First-principles data

r2SCAN run on CrCuRb2I6 in #164 finished: formation energy = -1.09 eV/atom
r2SCAN run on Ga4Fe2Sc in #139, P = 8 GPa finished: density of states within about 0.2 eV of the Fermi level = 0.395 states/eV per atom, spin polarisation near the Fermi level = -22.45 %, largest spin moment on one atom = 2.255 μB
OFR2 run on Ta2TiSi2C5 in P3m1 finished: volume = 12.4 Å³/atom
r2SCAN run on W2ZnLa2Pb2O12 in #148 (remark: doubtful: it includes the strain energy of another functional's geometry) finished: formation energy = -2.53 eV/atom
SG4 run on B1 gallium(III) nitride finished: computed band gap = 0.61 eV [expt.: GaN (2H, P63mc): band gap 3.4 eV]
HSE06 run on calcia finished: computed smallest direct gap = 5.734 eV, hole mass (harmonic mean over directions) = 0.846 m_e [expt.: smallest direct gap 7.08 eV (assigned to Γ though others put the least direct gap at X, at an unstated temperature)]
PBEsol run on Al3In4As4Sb3 in #160 finished: formation energy = -0.16 eV/atom
AM05+SOC run on Ag3Ni2 in #71, same cell size and shape as Ni2Cu3 finished: density of states within about 0.2 eV of the Fermi level = 0.784 states/eV per atom
WC run on UAsTe in #129 finished: magnetic moment = 0.74 μB/atom [expt.: UAsTe (I4/mmm): saturation moment per atom 0.43 μB (magnetization)]
PET-OMAD-S (machine-learned potential) run on CsKBi3 in Fmmm finished: volume = 44.3 Å³/atom
LDA run on GeTeF6 in #148, P = 5 GPa finished: volume = 13.4 Å³/atom
MACE-MPA-0 (machine-learned potential) run on In3Ag3Ni4 in #10 finished: shear modulus (Hill average) = 28.15 GPa, Young's modulus (Hill average) = 76.08 GPa, Poisson's ratio (Hill average) = 0.351, longitudinal speed of sound in a polycrystal = 3.775 km/s, transverse speed of sound in a polycrystal = 1.806 km/s, elastic Debye temperature = 233.5 K
WC run on MoCrCN in #156 finished: computed band gap = 0.00 eV
HSE06 run on Ru2BaSiP in #107, -3% strain along the [001] axis, no transverse cell relaxation finished: computed band gap = 0.00 eV
PET-OMat-S (machine-learned potential) run on Al2PtEu in #63 (remark: without LO-TO splitting) finished: highest zone-center phonon = 323 cm-1
r2SCAN run on Au6GeSO8 in I41/amd finished: volume = 14.1 Å³/atom
HSE06 run on zinc-blende aluminum nitride, P = 6 GPa finished: computed smallest direct gap = 5.860 eV [expt.: AlN (F-43m): smallest direct gap 5.93 eV (film, spectroscopic ellipsometry)]
PET-OMat-S (machine-learned potential) run on Ga2Cr2S5 in #194 (remark: doubtful: it includes the strain energy of another functional's geometry) finished: formation energy = -0.58 eV/atom
mBEEF run on PtTa in #221 finished: formation energy = -0.34 eV/atom
r2SCAN run on Ag2CaI4 in C2/m finished: bulk modulus = 15 GPa
LDA run on Ca8Co in Fm-3m finished: volume = 33.6 Å³/atom
HSE06 run on GaTi2C in #160 (remark: without LO-TO splitting) finished: highest zone-center phonon = 673 cm-1
PBEsol+SOC run on Cr2WCo5 in Cmmm (remark: doubtful) finished: magnetic moment = 0.12 μB/atom
HSE06 run on SnZn2Co3 in #164 finished: computed band gap = 0.00 eV